According to DFT (PBE), Si2CGe (Cm) (-3.6% biaxial strain in the (010) plane) has an average volume per atom of 14.6 Å3/atom.
According to DFT (PBEsol), an ultrathin sheet of WTiSe3Te (+1.5% in-plane biaxial strain) (remark: doubtful) has an electron work function of 5.54 eV.
According to MACE-MPA-0 (machine-learned potential), Ti6AlSiC4 (P-6m2) (-2.25% equibiaxial strain in (0001), other strain components zero) has an energy relative to the unstrained structure of 20.18 meV per atom and a mean biaxial stress (tension positive) of -12.30 GPa.
According to DFT (PBEsol), In2GaP3 (Imm2) (strained +4.5% in shear between [010] and [001]) has a frequency of the lowest Γ-point optical mode (negative values denote imaginary frequencies) of 66.04 cm^-1.
At the LAK level, CdInAlO4 (R3m) (-0.75% isotropic strain within the (0001) plane) shows an average volume per atom of 12.5 Å3/atom.
According to r²SCAN+D4, In5AlAs6 (Cm) ([100] axis strained by +3%, remaining dimensions unchanged) has a calculated Eg of 0.15 eV.
At the SevenNet-0 (machine-learned potential) level, In2GaAlO6 (Cm) (-2% biaxial strain in the (001) plane) shows an energy relative to the unstrained structure of 6.084 meV per atom and a mean biaxial stress (tension positive) of -4.155 GPa.
At the PBE0 level, Ag2GaAlO4 (P-3m1) shows a calculated Eg of 3.22 eV.
According to DFT (PBE), Sr2TiNbO6 (P4/mmm) has a formation energy from the elements of -3.03 eV atom⁻¹.
At the GFN1-xTB (tight binding) level, δ-titanium mononitride (+1% isotropic strain within the (110) plane) shows an average volume per atom of 9.3 Å3/atom. As measured, unstrained TiN (Fm-3m) has a volume of 9.49 Å³/atom (diffraction).
According to GW (G0W0@PBE), layered lithium niobite (-1% isotropic strain within the (0001) plane) has a calculated minimum direct band gap of 2.504 eV.
According to HSE06@PBE, Na4MoWO8 (F-43m) ([110] axis strained by +2.4%, remaining dimensions unchanged) has a calculated Eg of 6.33 eV.
At the DFT (PBE) level, ordered In0.25Ga0.75Sb (R3m) (at 4 gigapascals) shows an a-axis length of 4.353 angstrom, a cell parameter along the c axis of 42.73 angstrom, a calculated density of 5.761 g/cc, an average distance from each atom to its closest neighbor of 2.641 angstrom, a d_min(Ga–first shell) of 2.617 angstrom and a distance from Ga to its farthest first-shell neighbor of 2.649 angstrom.
According to DFT (PBEsol), Sr2NiMoO6 (strontium nickel molybdate) (I4/m) (+1% [100] uniaxial strain) has a maximum spin magnetic moment on a single atom of 1.545 Bohr magnetons. Experimentally, Sr2NiMoO6 (I4/m) has an ordered moment of 1.88 μB (for Ni, at 20 K, by neutron diffraction, on a powder).
According to r²SCAN+D3(BJ), ScB5N6 (P-6m2) (fixed AlB5N6 cell) has an average distance from each atom to its closest neighbor of 1.521 angstrom and an average distance from the Sc site to its 3 nearest neighbors of 1.521 angstrom.
At the DFT (r2SCAN) level, Co2NiSi6 (I4/mmm) shows a formation energy from the elements of -0.43 eV atom⁻¹.
At the DFT (PBE) level, Au2HgSnTe4 (I-42m) (at 1 gigapascals) shows a density of states N(E) averaged over approximately EF ± 0.2 eV of 0.139 states/eV per atom.
At the DFT (PBE) level, Mg4SSeTe2 (Pm) shows an average volume per atom of 29.4 Å3/atom.
At the DFT (PBE) level, Ga (gallium) (Cmce) (+3.6% isotropic strain within the (100) plane) shows a relative change in the (100) interplanar spacing of -3.796 %.
According to revTPSS, ordered TiSi0.625Ge0.375 (Cm) (at 2 gigapascals) has a density of states N(E) averaged over approximately EF ± 0.4 eV of 0.545 states/eV per atom.
According to PET-OMAD-S (machine-learned potential), InB2N2P (P3m1) has an average volume per atom of 11.0 Å3/atom.
According to DFT (PBE), NaWO3 (Pm-3m) has a formation energy from the elements of -2.14 eV atom⁻¹.
According to DFT (PBEsol), Gd2GaAlO6 (R3) has a net magnetic moment μ of 1.40 μ_B/atom.
According to MACE-MPA-0 (machine-learned potential), an ultrathin sheet of TiSe2 (titanium diselenide) has a frequency of the lowest Γ-point optical mode (negative values denote imaginary frequencies) of 114.5 cm^-1.